Formula & Space group & System & experimental value & Theory & Remark & Result \\
\hline
orthorhombic NbTiSi$_2$ & Pmmm, orthorhombic & - & - & DFT (PBE) & - & ΔE$_f$ -0.4 eV atom⁻¹ \\
fluorite-type SiO2 & Fm-3m & - & SiO2 (alpha, P3121): formation enthalpy -910.94 kJ/mol (298 K) & PBE+D3 & doubtful: it includes the strain energy of another functional's geometry & ΔE$_f$ -1.7 eV atom⁻¹ \\
trigonal GaAl$_2$P$_3$ & P3m1, trigonal & using the InAl$_2$P$_3$ cell parameters & - & DFT (PBEsol) & - & mean nearest-neighbour distance 2.426 Å; ⟨d$_{NN}$⟩ (Ga site, 4-fold coordination) 2.426 Å \\
trigonal LiHgB$_2$C$_2$ & P$\bar{3}$m1, trigonal & at a pressure of 8 GPa & - & r2SCAN+D3(BJ)-ATM & - & cell volume per atom 10 A^3/atom \\
beta-Si3N4 & P63/m & - & Si3N4 (amorphous): band gap 5.0 eV (approximate value) & HSE06 hybrid DFT & - & calculated E$_{gap}$ 5.8 eV \\
tetragonal Zr$_2$N$_2$O & I4/mmm, tetragonal & - & - & r2SCAN meta-GGA & - & lowest ω$_{opt}$(Γ) (< 0 if imaginary) 166.9 cm⁻¹ \\
CuPt-ordered InGaSb$_2$ & R3m, rhombohedral & - & - & PET-OMat-S (machine-learned potential) & - & ΔE$_f$ -0.1 eV atom⁻¹ \\
rhombohedral Hg$_5$S$_4$Se & R3m, rhombohedral & - & - & PET-OMAD-S (machine-learned potential) & - & cell volume per atom 26 A^3/atom \\
Ruddlesden-Popper barium orthoplumbate & I4/mmm, tetragonal & - & - & DFT (PBE) & - & calculated E$_g$ (direct) 1.518 eV \\
tetragonal Hf$_2$Ge$_2$SeS & P4mm, tetragonal & - & - & DFT (PBEsol) & doubtful & density of states within about 0.2 eV of the Fermi energy 0.129 states/eV per atom \\
hexagonal holmium manganite & P6$_3$cm, hexagonal & - & - & r2SCAN meta-GGA & 4f levels left out & calculated band gap on the k-point mesh, which may exceed the true gap (0 if below 0.1 eV) 0.00 eV \\
ordered GaTe0.25Se0.25S0.5 & - & nanosheet, +4% biaxial strain in its plane & - & DFT (PBEsol) & - & electron effective mass 0.18 m_e \\
CaCu5-type LaCo$_5$ & - & - & saturation moment per atom 1.18 μB (CaCu5 type) & rVV10 & - & net spin moment 1.1 μB/atom \\
tetragonal CdZn$_2$O$_3$ & I$\bar{4}$m2, tetragonal & - & - & HSE06@PBE & - & calculated E$_g$ (direct) 1.710 eV \\
cubic HfO2 & Fm-3m & - & HfO2 (monoclinic, P21/c): smallest direct gap 5.61 eV (powder, 300 K, diffuse reflectance) & PW91 & - & calculated E$_g$ (direct) 3.889 eV \\
RuWCrN3 & P3m1 & - & - & r2SCAN meta-GGA & doubtful: the cells may be in different spin or electronic states, so their differences needn't come from the stated change & cell volume per atom 10 A^3/atom \\